DFT results

1. ordered Ta$_{0.5}$Nb$_{0.5}$N [Pmm2], P$_{N}$ (next to 4 Nb and 2 Ta), 1 in every 16 substituted: DFT-PBEsol (remark: doubtful: the average over energy may be far from the value at the Fermi level itself, and can even change the other way) N(E) within ~0.4 eV of E$_{F}$ 0.102 states/eV per atom
2. potassium neodymium telluride (KNdTe$_{2}$) [R$\bar{3}$m], (11$\bar{2}$0)-oriented surface, 4.6 Å thick film: PET-OMat-S (machine-learned potential) surface energy 0.32 J/m2
3. ordered InP$_{0.75}$Sb$_{0.25}$ [P$\bar{4}$3m], neutral H$_{i}$, relative to the pure elements, supercell of 32 atoms: DFT-r2SCAN formation energy E$_{f}$ 1.45 eV
4. cubic strontium titanium oxide, neutral V$_{Ti}$, relative to the pure elements, supercell of 35 atoms: AM05 (remark: doubtful: it includes the strain energy of another functional's geometry) formation energy E$_{f}$ 15.41 eV
5. Mn$_{2}$Co intermetallic [Fmmm], (001)-oriented surface, 6.0 Å thick film: DFT-PBEsol average nearest-neighbor distance 2.390 angstrom, film thickness t from the outermost nuclear positions 3.963 angstrom, shortest interatomic distance 2.390 angstrom
6. Ga3AlSb4 [Amm2]: DFT (LDA) unit-cell edge length a 4.296 angstrom, lattice parameter b 8.593 angstrom, unit-cell edge length c 12.15 angstrom, ρ$_{calc}$ 5.353 g/cm^3, average nearest-neighbor distance 2.627 angstrom, average distance between Ga and its 4 nearest neighbours 2.628 angstrom
7. α-gallium germanium telluride, atomically thin sheet, 1 monolayer: PBE+D3(BJ) CBM depth below vacuum 4.07 eV
8. B1 lanthanum monoantimonide, neutral V$_{La}$, La-rich limit, 32-atom supercell: PET-OMat-S (machine-learned potential) formation energy E$_{f}$ 5.09 eV
9. TiCo3, (111) film, about 8 Å thick, with Pt for the outermost Co: DFT-PBEsol computed energy band gap 0.00 eV
10. ordered PtSSe$_{0.5}$Te$_{0.5}$ [Cm]: DFT-PBE (remark: doubtful: it includes the strain energy of another functional's geometry) formation energy from the elements -0.22 eV/atom
11. potassium lanthanum titanium oxide (KLaTi$_{2}$O$_{6}$) [I$\bar{4}$2m]: HSE03 computed energy band gap 3.23 eV
12. Hg$_{6}$Si$_{2}$O$_{7}$, atomically thin sheet: DFT-PBE unit-cell edge length a 5.698 angstrom, lattice parameter b 9.814 angstrom, distance between the outermost atomic planes 4.407 angstrom
13. hexagonal zinc telluride (10$\bar{1}$0) surface [P6$_{3}$mc], 14.8 Å thick film: PBE+D3(BJ) CBM depth below vacuum 3.47 eV; vs measured: ZnTe (F-43m): electron affinity 3.53 eV
14. CaF2-type cobalt disilicide (110) surface, 9.4 Å thick film: DFT-PBEsol surface energy 2.00 J/m2
15. face-centered cubic elemental ruthenium (001) surface, 9.4 Å thick film: DFT (LDA) (remark: doubtful: it includes the strain energy of another functional's geometry) surface energy 3.74 J/m2
16. orthorhombic dicadmium stannate (010) surface, 14.9 Å thick film: HSE06@PBE ionization potential 7.12 eV